formula, space group, functional, mean atomic volume [Å³/atom], observed
Y3Sc2InN6, P2/m, MACE-MPA-0+D3(BJ) (machine-learned potential), 13.2, -
1T-SnSSe, -, PET-MAD-S 1.6+D3(BJ) (machine-learned potential), 24.4, -
Ba2SrTiMoO8, R3m, DFT (PBEsol), 16.1, -
YLuS3, R32, MACE-MPA-0 (machine-learned potential), 24.7, -
AgTiGe, P-62m, PET-OMat-S (machine-learned potential), 17.0, -
BAs, P63/mmc, DFT (LDA), 17.5, BAs (F-43m): volume = 13.63 Å³/atom (diffraction)
MgCdZn2O4, P1, DFT (PBEsol), 12.8, -
Ga2TeSe, P3m1, PET-MAD-S 1.6+D3(BJ) (machine-learned potential), 27.2, -
Pt3NiSi4, Cmc21, DFT (PBEsol), 14.2, -
2H-CuAlO2, -, MACE-MPA-0 (machine-learned potential), 10.3, volume = 9.99 Å³/atom (diffraction)
CsCl-type RuAl, -, PET-OMAD-S (machine-learned potential), 13.2, volume = 13.39 Å³/atom (diffraction)
PtPdSe3Te, P21, rev-vdW-DF2, 22.8, -
GaAs, -, SCAN, 22.7, volume = 22.59 Å³/atom (diffraction)
Sr2AlNbO6, P4/mmm, DFT (PBEsol), 12.0, -
TiSSe, P3m1, DFT (LDA), 18.8, -
1T-TiSe2, -, r2SCAN+D3(BJ)-ATM, 22.0, volume = 21.60 Å³/atom (diffraction)